Computed values

Calculations on titanium gallium germanide (Ti4GaGe) (P-6m2) with HSE yield a computed band gap of 0.00 eV.

Calculations on B3PAsSb (Cm) (+1.6% [100] uniaxial strain, lateral dimensions fixed) with GGA-PBEsol yield a computed band gap of 0.49 eV.

With SCAN+rVV10, we obtain for WVMoCr (P4mm) a computed band gap of 0.00 eV.

Calculations on cesium zirconium bromide (Cs2ZrBr6) (P-3m1) with DD-RSH-CAM yield a computed band gap of 5.40 eV. Experiment gives Cs2ZrBr6 (Fm-3m) an optical gap of 3.76 eV (nanostructure, UV-visible absorption onset).

With WC, we obtain for lithium zinc gallium oxide (LiZn2GaO4) (I-42m) a computed band gap of 1.88 eV.

With RS-DDH, we obtain for molybdenum ditelluride (MoTe2) (P-6m2) a computed band gap of 1.35 eV. Experiment gives MoTe2 (2H, P63/mmc) a band gap of 1.0 eV.

Calculations on ordered HfSi0.75Ge0.25 (Pm) (at the lattice parameters of Pt4Si3Ge) with HSE yield a computed band gap of 0.00 eV.

Calculations on barium strontium platinum iodide (BaSr3Pt2I2) (Pm) with r²SCAN yield a computed band gap of 0.00 eV.